Calculated properties

PBEsol predicts that BeRb2Se2SiTe2 (C2/c) has a volume of 32.0 Å^3/atom. LDA predicts that HgPd5 (C2/m) has an E_f of -0.09 eV atom⁻¹. r2SCAN gives MgTe6O13 (R-3) a volume of 14.4 Å^3/atom. In experiments on MgTe6O13 (R-3), the volume is 14.15 Å³/atom (295 K, diffraction). r2SCAN predicts that O2PbZr2 (I4/mmm) has a theoretical density of 8.59 g/cm^3, a formation energy with respect to competing phases of 106 meV atom⁻¹, a cohesive energy per atom of 6.24 eV atom⁻¹ and a total DOS at the Fermi energy of 0.48 per eV per atom. r2SCAN+rVV10 gives Hf2S (dihafnium sulfide) (P63/mmc) an E_f of -1.08 eV atom⁻¹. r2SCAN predicts that Pb4LuNb3O13 (P1) has a total magnetic moment per atom of 0.00 μ_B/atom. r2SCAN+rVV10 predicts that Mg2Tc(BF4)6 (R-3) (remark: the magnetic order is undecided) has a maximum local moment m_max of 3.58 μ_B, a magnetic polarization J of 0.15 T and an E(lowest non-FM order) − E(FM) of 0.0 meV per magnetic atom. r2SCAN+rVV10 gives CsSc13In12Hf5Se36 (P2/m) a theoretical density of 5.23 g/cm^3, a formation energy with respect to competing phases of 44 meV atom⁻¹ and a cohesive energy per atom of 4.68 eV atom⁻¹. r2SCAN gives the (230) surface of Ga2N4SnZn (Pc) a surface energy σ of 1.70 J m-2. r2SCAN+rVV10 gives As6Ge5O25 (R-3c) a splitting between the lowest and next conduction bands at the conduction band minimum of 0.61 eV, a smallest energy separation to the next band among states near the valence band maximum of 0.00 eV, a minimum eigenvalue of the hole effective-mass tensor of 6.04 m_0, a depth of the highest opposite-spin valence state below the valence band maximum of 0.00 eV and a separation ΔE between the top valence band and the next lower band at the hole band edge of 0.00 eV. r2SCAN gives Ni15Zn12Al2As2 (R-3m) a volume of 12.5 Å^3/atom. r2SCAN gives the (001) surface of Hf3Sb2 (I4/mmm) an E_vac − EF of 4.82 eV. r2SCAN predicts that the (211) surface of Bi4Ti3O12 (bismuth titanate) (I-43d) (remark: may be polar) has a surface energy σ of 0.90 J m-2. r2SCAN predicts that Li4AlB8 (I4/mmm) has a theoretical density of 1.79 g/cm^3, a cohesive energy per atom of 4.35 eV atom⁻¹ and a total DOS at the Fermi energy of 0.237 per eV per atom. r2SCAN predicts that Cu3Mn2O4S3Sr3 (P2) has an E_f of -1.78 eV atom⁻¹. r2SCANh predicts that Ag7As8CdCuO32Sr7 (Cm) has a calculated band gap including spin-orbit coupling of 1.79 eV, a theoretical density of 5.41 g/cm^3 and a formation energy with respect to competing phases of 49 meV atom⁻¹.